Calculated properties

[PET-OMAD-S (machine-learned potential)] YCoGa5 (P4/mmm), +3% biaxial strain in the (001) plane: V/N = 17.3 Å³ per atom
[DFT (r2SCAN)] Fe2V4O13 (iron tetrapolyvanadate) (Fmmm): largest single-site spin moment (m_max) = 3.750 μ_B
[DFT (r2SCAN)] BaAlGa (P-6m2): bulk modulus = 40 GPa
[DFT-PBEsol] Sn2ZrPtS4Se4, sheet, +0.75% uniaxial strain in its plane, at right angles to a shortest lattice vector: strain energy = 0.470 meV atom⁻¹, in-plane uniaxial stress (+ tensile, − compressive) = 0.499 N/m
[BLYP] VTaO2Se2 (Cmmm): calculated Eg = 0.00 eV
[DFT (r2SCAN)] TiSn3S8 (R-3m), under uniaxial strain of +1% in the [1-100] direction: average transverse strain = -0.227 %
[DFT-PBEsol] cubic silver tantalate: minimum optical phonon frequency ω_min at the Γ point (imaginary modes negative) = 42.83 1/cm
[revPBE] W (Im-3m): density of states within about 0.2 eV of the Fermi energy = 0.456 states/eV per atom, average Fermi velocity = 7.922 10⁵ m/s, VRH shear modulus G = 146.3 GPa, Young's modulus (Voigt–Reuss–Hill average) = 377.2 GPa, elastic tensor component C11 = 503.0 GPa, elastic tensor component C12 = 194.8 GPa [experiment: shear modulus = 150 GPa, Young's modulus = 400 GPa (bulk), C11 = 501 GPa (cubic, single crystal, 293 K), C12 = 198 GPa (bcc)]
[rVV10] PbBr2 (lead dibromide) (P3m1): VRH shear modulus G = 7.48 GPa, Young's modulus (Voigt–Reuss–Hill average) = 19.79 GPa, elastic tensor component C11 = 31.06 GPa, elastic tensor component C12 = 15.18 GPa, elastic tensor component C13 = 14.37 GPa
[vdW-DF-cx] WS2 (tungsten disulphide) (Pa-3): bulk modulus = 163 GPa [experiment: WS2 (P63/mmc): bulk modulus = 61 GPa]
[DFT-PBE] GeZr2O6 (C2), +1.5% uniaxial strain along [001]: V/N = 21.8 Å³ per atom
[RPBE] MnReS4 (P2/m): density of states within about 0.2 eV of the Fermi energy = 0.345 states/eV per atom, spin polarization around the Fermi energy = -15.68 %, largest single-site spin moment (m_max) = 0.923 μ_B
[DFT-PBE] NaGdO2 (I41/amd), (001) plane strained biaxially by +2%: V/N = 14.8 Å³ per atom [experiment: unstrained NaGdO2 (I41/amd): volume = 14.28 Å³/atom (diffraction)]
[MACE-MPA-0 (machine-learned potential)] RuAl2 (I4/mmm), (001) plane strained biaxially by -0.5% (remark: without LO-TO splitting): ω_max(Γ) = 422 1/cm
[PBE+D3(BJ)] ordered CaTe0.5Se0.5 (P4/mmm): formation enthalpy = -1.91 eV/atom
[PBE+D3(BJ)] Hf2Mo2S3Te5 (Pm): density of states within about 0.4 eV of the Fermi energy = 0.431 states/eV per atom
[DFT (r2SCAN)] KCo2Se2 (I4/mmm), under an applied pressure of 1.5 GPa: net magnetization = 0.85 μB/atom
[DFT-PBEsol] YGa2N3 (P-3m1): mass density = 6.779 g/cm3, mean distance to the closest neighbouring atom = 2.200 Å, lattice constant a = 3.181 Å, lattice parameter c = 7.556 Å, mean distance between the gallium site and the 6 closest atoms = 2.183 Å
[DFT-PBEsol] BaCaVO4 (I4mm), (100) plane strained biaxially by +3%: net magnetization = 0.11 μB/atom
[DFT-PBE] TaTiN2 (P-6), lattice fixed to that of TaVN2: mean distance to the closest neighbouring atom = 2.045 Å, mean distance between the titanium site and the 6 closest atoms = 2.092 Å
[Tersoff (force field)] GeSi11 (C2), +1.5% shear, axes [100] and [010]: strain energy = 0.982 meV atom⁻¹, shear stress τ = 1.039 GPa
[HSE06@PBE] fluorite cadmium(II) fluoride (Fm-3m), (111)-plane biaxial strain: +2.4%, cell clamped out of plane: calculated Eg = 4.76 eV [experiment: unstrained CdF2 (Fm-3m): band gap = 8.0 eV (approximate)]
[PET-OMat-S (machine-learned potential)] CuGaS2 (copper gallium disulfide) (R3m): energy per atom referenced to the I-42d structure = 173.2 meV atom⁻¹
[DFT-PBEsol] ordered Zr0.75Ti0.25O2 (Amm2): calculated Eg = 2.77 eV